First-principles data

wurtzite CdSe (P63mc)
functional: PET-OMAD-S (machine-learned potential)
elastic constant C44: 12.45 GPa
Poisson's ratio (Hill average): 0.373
longitudinal speed of sound in a polycrystal: 3.528 km/s
transverse speed of sound in a polycrystal: 1.587 km/s
elastic Debye temperature: 175.1 K
experiment: C44 13 GPa, Poisson's ratio 0.37, longitudinal speed of sound 3.86 km/s (single crystal, 300 K, piezoelectrically active mode), transverse speed of sound 1.54 km/s (300 K), Debye temperature 180 K

rock-salt lutetium bismuthide (Fm-3m, #225), -0.8% uniaxial strain along [111]
functional: MACE-MPA-0 (machine-learned potential)
lowest optical phonon at the zone centre (negative if imaginary): 111.5 cm⁻¹